DFT (r2SCAN) gives Sc2Si3 in Imm2 (on the lattice of Y2Si3) a DOS within ~0.2 eV of E_F of 0.380 states/eV per atom, a Drude plasma energy ħω_p averaged over directions of 2.473 eV and a direction-averaged resistivity scaling figure of merit (ρ_0λ) of 34.56 10⁻¹⁶ Ω m². MACE-MPA-0 (machine-learned potential) predicts that GaAl3P2Bi2 in R3m has a lowest zone-center optical phonon frequency (negative if imaginary) of 34.16 cm^-1. hybrid DFT (HSE06) gives Rb2ZrClI2Br3 in Fmm2 a mean atomic volume of 38.9 Å^3/atom. Experiment gives ZrGeO4 (scheelite type, I41/a) at ambient pressure a = 4.87, c = 10.57 Å. DFT (PBEsol) gives zirconium orthogermanate in I41/a (at 15 GPa) a unit-cell edge length a of 4.787 Å, a lattice parameter c of 10.27 Å, a ρ_calc of 6.430 g/cc, an average nearest-neighbor distance of 1.815 Å, a d_min(Zr–first shell) of 2.108 Å and a maximum first-shell bond length around zirconium of 2.199 Å. DFT (PBEsol) gives LaNiSb in F-43m (remark: doubtful) a static relative permittivity of 24.3. hybrid DFT (HSE06) gives PdNi2AgIn2 in Cmmm a lowest zone-center optical phonon frequency (negative if imaginary) of 26.64 cm^-1. DFT (PBEsol) gives Pd2CuIn in P4/mmm a ΔE_f of -0.41 eV atom⁻¹. OFR2 gives BaSr2Mg in P4mm (remark: doubtful: it includes the strain energy of another functional's geometry) a ΔE_f of -0.03 eV atom⁻¹. In experiments on NbS (P63/mmc), the volume is 15.42 Å³/atom (diffraction). rMS-RPBEl predicts that NiAs-type NbS in P63/mmc has a mean atomic volume of 15.5 Å^3/atom. Experimentally, LaFeO3 (Pnma) has a volume of 12.14 Å³/atom (275 K, diffraction). hybrid DFT (HSE06) predicts that cubic lanthanum iron oxide has a mean atomic volume of 12.0 Å^3/atom. vdW-DF-C09 gives BaPbCdO2Br2 in Cm a mean atomic volume of 23.5 Å^3/atom. TPSS gives AgCu2Al in P-6m2 a DOS within ~0.2 eV of E_F of 0.215 states/eV per atom and an average band velocity magnitude at E_F of 9.622 10⁵ m/s. hybrid DFT (HSE06) predicts that ordered K0.5Na0.5ZrO3 in Cm has a calculated E_g of 5.05 eV. PBEsol on HSE06 bands+SOC gives GaAl2BP4 in P3m1 a 300 K ab-plane hole mobility μ_h of 187.8 cm2/V·s, a hole mobility parallel to c at room temperature of 44.77 cm2/V·s, a μ_h (strain-plane average, 300 K) of 187.8 cm2/V·s and a μ_h (300 K, perpendicular to the strained plane) of 44.77 cm2/V·s. As measured, Mg2GeO4 (Fd-3m) at ambient pressure has a volume of 10.01 Å³/atom (diffraction). DFT (PBEsol) gives magnesium orthogermanate in Imma (at 16 GPa) a mean atomic volume of 9.5 Å^3/atom. hybrid DFT (HSE06) predicts that CsLuCdBr6 in P312 has a ρ_calc of 4.046 g/cc, an average nearest-neighbor distance of 2.868 Å, a unit-cell edge length a of 7.226 Å, a lattice parameter c of 8.165 Å and a mean bond length between the Lu site and its 6 nearest neighbours of 2.763 Å.